Computed values

| formula | space group | system | method | calculated minimum vertical band gap [eV] | observed |
|---|---|---|---|---|---|
| ordered W<sub>0.5</sub>Mo<sub>0.5</sub>Se<sub>2</sub> | Cc, monoclinic | atomically thin sheet, 1-layer | HSE06@PBE | 2.169 | bulk W0.5Mo0.5Se2 (alloy, P63/mmc): smallest direct gap 1.6 eV (80 K, reflectance) |
| KYS<sub>2</sub> | R-3m, rhombohedral | (11-20) facet, thickness t = 6.1 Å | revPBE | 1.867 | - |